{"compound": "Ga2Al3N5", "space_group": "I4/mmm", "system": "at 2 GPa", "method": "PET-OMAD-S (machine-learned potential)", "Tr(κ_L)/3 at 300 K [W/mK]": 23.29, "phonon thermal conductivity perpendicular to the c-axis at 300 K [W/mK]": 25.36, "average lattice thermal conductivity of the isotopically pure crystal at 300 K [W/mK]": 23.41}
{"compound": "fluorite-type strontium chloride", "method": "PET-OMat-S+D3(BJ) (machine-learned potential)", "Tr(κ_L)/3 at 300 K [W/mK]": 2.746, "average lattice thermal conductivity of the isotopically pure crystal at 300 K [W/mK]": 2.765, "experimental value": "thermal conductivity = 2.3 W/(m K) (300 K)"}